rhombohedral Pt3B2 [No. 167], point defect Ga_B, 1 out of 16; HSE06; substitution energy 0.05 eV
orthorhombic GaMnMg2N4 [No. 31], neutral point defect Vac_N (site 2 of 3), pure-element reservoirs, 32-atom supercell; r2SCAN; formation enthalpy 2.09 eV
tetragonal In2BSb3 [No. 119]; v2-sregTM; D(E) averaged from about 0.4 eV below to about 0.4 eV above EF 0.147 states/eV per atom
hexagonal InCuSc [No. 194], neutral point defect Vac_Cu, pure-element reservoirs, 36-atom supercell; HSE06 (remark: doubtful: it includes the strain energy of another functional's geometry); formation enthalpy 1.21 eV
Au8InSn2 [C2/m], (001) surface, 12.9 Å film; r2SCAN; work function 4.51 eV
orthorhombic AgCaSb [No. 62]; PBEsol0; volume per atom 24.2 Å3/atom; vs measured: volume = 24.75 Å³/atom (diffraction)
monoclinic Al4Ga4N7P [No. 8], neutral point defect Vac_N (site 7 of 7), 32-site supercell; HSE06; computed largest spacing between adjacent energy levels near the Fermi level 0.273 eV; computed E_gap (HOMO-LUMO) 0.273 eV; net μ_spin per cell 1 μB; largest on-site spin moment 0.102 μB
delta′-niobium nitride; r²SCAN+SOC; D(E) averaged from about 0.4 eV below to about 0.4 eV above EF 0.194 states/eV per atom
monoclinic Cu2YO4 [No. 15], point defect P_O, 1 out of 16; r2SCAN (remark: doubtful: the average over energy may be far from the value at the Fermi level itself, and can even change the other way); D(E) averaged from about 0.4 eV below to about 0.4 eV above EF 0.165 states/eV per atom; spin polarization near the Fermi level 27.09 %
trigonal CdBeSSe [No. 156], neutral point defect Vac_Cd, 36-site supercell; r2SCAN; average outward relaxation of the first-neighbor shell around the defect -0.238 Å; maximum atomic displacement in the host lattice 0.358 Å
orthorhombic Zn3Cu3Au2 [No. 47], neutral point defect C_i, 32-site supercell; r2SCAN; D(E) averaged from about 0.4 eV below to about 0.4 eV above EF 0.268 states/eV per atom
rhombohedral NiAgTe2 [No. 166], point defect Pb_Ag, 1 out of 7; PBEsol; D(E) averaged from about 0.4 eV below to about 0.4 eV above EF 0.570 states/eV per atom
orthorhombic RhW3B3 [No. 63], point defect C_B (next to 2 B), 1 out of 18; HSE06; D(E) averaged from about 0.4 eV below to about 0.4 eV above EF 0.302 states/eV per atom
tetragonal RuCo2Ir12 [No. 87]; PET-OMat-S (machine-learned potential); formation energy per atom -0.01 eV per atom
rhombohedral Sb6TeO12 [No. 148]; r²SCAN+D3(BJ) (remark: doubtful); harmonic average of the effective mass of holes over crystal directions 1.857 m_0
trigonal W3NbSe5Te3 [No. 156], point defect P_Se (site 3 of 5), 1 out of 15; rVV10; D(E) averaged from about 0.4 eV below to about 0.4 eV above EF 0.392 states/eV per atom
Ga7Te10 [R32], Bi substituting for Te (site 3 of 5), 1 in 20; HSE06; computed largest spacing between adjacent energy levels near the Fermi level 1.639 eV; computed E_gap (HOMO-LUMO) 0.000 eV
orthorhombic Al2AgMgSr [No. 44], neutral point defect Mg_Sr, pure-element reservoirs, 25-atom supercell; r2SCAN; formation enthalpy 1.84 eV
tau-manganese aluminum, point defect Fe_Al, 1 out of 16; HSE12s; D(E) averaged from about 0.4 eV below to about 0.4 eV above EF 0.353 states/eV per atom; spin polarization near the Fermi level -51.39 %; largest on-site spin moment 3.969 μB
Sr2Rh4ZnSn3 [P-4m2]; rev-vdW-DF2; formation energy per atom -0.36 eV per atom
TaPt [P4/mmm], (110) surface, 9.9 Å film; PBEsol; work function 4.60 eV
InAl3As4 [P3m1], (11-20) surface, 10.2 Å film; HSE06; computed lowest direct bandgap 2.207 eV
tetragonal In6Co4Ca [No. 121]; SevenNet-0 (machine-learned potential) (remark: without LO-TO splitting); highest-frequency Γ mode without LO–TO splitting 336 cm⁻¹
TlHgAsS3 [Cmce], Cd substituting for Tl, 25% Cd; PBE0; computed largest spacing between adjacent energy levels near the Fermi level 0.271 eV; computed E_gap (HOMO-LUMO) 0.000 eV